DFT results

formula, symmetry, case, lab value, method, remark, result
trigonal HgGeTeO6, No. 149, -, -, hybrid DFT (HSE06), -, theoretical minimum direct band gap 3.177 eV
cubic PbPd7, No. 225, -, -, PET-OMat-S (machine-learned potential), -, average volume per atom 16.3 Å3/atom
monoclinic Mg2Be4SeTe5, No. 8, -, -, PET-OMAD-S (machine-learned potential), -, lowest ω_opt(Γ) (< 0 if imaginary) 39.60 1/cm
SrCuTeO6, P-31c, +1.6% biaxial strain in the (0001) plane, -, PET-OMat-S (machine-learned potential), -, average volume per atom 14.3 Å3/atom
Ca3MgGe6, Pm, -, -, hybrid DFT (HSE06), -, heat of formation -0.22 eV per atom
rhombohedral Y2Zn3O6, No. 160, -, -, DFT-PBEsol, -, electron effective mass 0.29 mₑ
C20H20F6O4PS12, P-1, at 0.5 GPa, -, r²SCAN+D3(BJ), -, lowest ω_opt(Γ) (< 0 if imaginary) 37.56 1/cm
monoclinic H8NC3Cl, No. 14, uniaxially strained by +2.4% along [010], -, DD-RSH-CAM, -, theoretical minimum direct band gap 9.484 eV
Pb4CdSeTe4, I4/mmm, -, -, SCAN, -, heat of formation -0.39 eV per atom
monoclinic WO3, No. 14, "+1.5% shear, axes [010] and [001]", unstrained WO3 (P21/c): band gap = 2.7 eV (indirect), HISS, -, theoretical bandgap energy 3.54 eV
tetragonal Al2Cu4Y, No. 139, -, -, DFT (r2SCAN), -, N(E) within ~0.2 eV of EF 0.358 states/eV per atom
MgScAlHfO6, R3, on the lattice of MgAlGaHfO6, -, DFT (r2SCAN), -, C33 319.1 GPa; C44 108.4 GPa; isotropic Poisson ratio (VRH) 0.308; polycrystalline longitudinal elastic wave velocity vl 7.960 km/s; polycrystalline shear wave velocity 4.194 km/s; Debye temperature ΘD from the average sound velocity 646.1 K
cubic Ca3GeO5, No. 215, -, -, MACE-MPA-0 (machine-learned potential), -, lowest ω_opt(Γ) (< 0 if imaginary) 121.9 1/cm
Y5N, R-3m, -2.25% uniaxial strain along [1-100], -, DFT-PBEsol, -, "N(E) within ~0.2 eV of EF 1.020 states/eV per atom; total energy per atom referenced to zero strain 3.987 meV atom⁻¹; σ (uniaxial, tension positive) -2.237 GPa"
InAl5As5Sb, Cm, -, -, MACE-MPA-0 (machine-learned potential), -, bulk modulus B0 68 GPa
AuPb, P21/m, on the lattice of AuSn, -, WC, doubtful: it relaxed to a cell whose proportions differ from the given one's by over 8%, N(E) within ~0.2 eV of EF 0.379 states/eV per atom; mean Fermi speed 9.136 10⁵ m/s
Ge3S4Te2, P3m1, +1% biaxial strain in the (0001) plane, -, r²SCAN+D3(BJ), -, theoretical bandgap energy 0.00 eV
Ca3NdPd4, P4/mmm, -, -, DFT-PBEsol, -, N(E) within ~0.2 eV of EF 1.048 states/eV per atom; spin polarization around the Fermi energy 68.54 %; maximum site-projected spin moment 3.061 μ_B
trigonal Sr3In3Ge2NbO14, No. 150, -, -, DFT (r2SCAN), -, average volume per atom 14.9 Å3/atom
tetragonal SnMnLi2Se4, No. 82, -, -, HSE12s, -, magnetic moment per atom 0.00 Bohr magnetons per atom
brookite TiO2, -, uniaxially strained by +1.5% along [100], "unstrained TiO2 (brookite, Pbca): band gap = 3.2 eV (direct)", hybrid DFT (HSE06), -, theoretical bandgap energy 3.76 eV
orthorhombic Sn2CdS3, No. 65, -, -, r²SCAN+rVV10, -, volumetric mass density 5.423 g/cm^3; mean NN distance 2.787 angstrom; lattice parameter a 5.680 angstrom; lattice constant b 16.94 angstrom; c-axis length 5.678 angstrom
monoclinic CoCaF5, No. 12, -, -, DFT (r2SCAN), -, maximum site-projected spin moment 3.219 μ_B
tetragonal SnPbO3, No. 140, +1.5% isotropic strain within the (001) plane, unstrained SnPbO3 (Fd-3m): volume = 15.39 Å³/atom (diffraction), PET-MAD-S 1.6 (machine-learned potential), -, average volume per atom 13.8 Å3/atom
VPt7, Fm-3m, at 4 GPa, -, DFT-PBEsol, -, average volume per atom 14.6 Å3/atom
orthorhombic Al5Ir6Si, No. 65, -, -, HSEsol, -, average volume per atom 13.1 Å3/atom
trigonal Bi4As2Se3, No. 164, uniaxially strained by +1.5% along [1-100], -, HSE06+D3, -, average volume per atom 28.0 Å3/atom
trigonal Sr3Ga3Ge2TaO14, No. 150, "(0001)-plane biaxial strain: +3%, cell clamped out of plane", -, WC, -, theoretical minimum direct band gap 3.343 eV
orthorhombic AlFe14Si, No. 65, -, -, DFT-PBEsol, -, bulk modulus B0 190 GPa
tetragonal HgPbS2, No. 123, -, -, M06-SX, -, theoretical bandgap energy 0.00 eV
tetragonal LaMg2Si2, No. 123, -, -, AM05, -, average volume per atom 21.1 Å3/atom
hexagonal ReTe2, No. 187, cell parameters taken from WTe2, -, DFT-PBEsol, -, N(E) within ~0.4 eV of EF 0.948 states/eV per atom; spin polarization around the Fermi energy 10.91 %